Calculated properties

B2 CoGa | OFR2 | volume: 11 Å^3/atom [experiment: volume 11.98 Å³/atom (diffraction)]
monoclinic Ag4Ga4SSeTe6 [Pm, #6], in the unit cell of In4Ga4SeSTe6 | DFT-PBEsol | calculated band gap: 0.0 eV
trigonal Se3Te3TiZr2 [P3m1, #156] | HSE06+D3(BJ) | calculated band gap: 0.0 eV
monoclinic Cs2S5 [C2/m, #12] | hybrid DFT (HSE06) | formation energy from the elements: -0.5 eV/atom
rhombohedral Al2MnO6Ti [R3, #146] | DFT (r2SCAN) (remark: not the ground state; doubtful) | CBM effective mass: 3.34 m₀
trigonal HfMoS6Sn [P3m1, #156], pressurized to 4 GPa | rev-vdW-DF2 | DOS near E_F (about ±0.2 eV): 0.206 states/eV per atom
CF4 phase II, +1.5% biaxial (001) strain at constant perpendicular cell length | evGW0@r²SCAN | calculated direct gap E_g,dir: 15.20 eV
orthorhombic Se3Ti [Cmcm, #63], pressurized to 1 GPa | HSE06+D3(BJ) (remark: doubtful) | calculated direct gap E_g,dir: 0.620 eV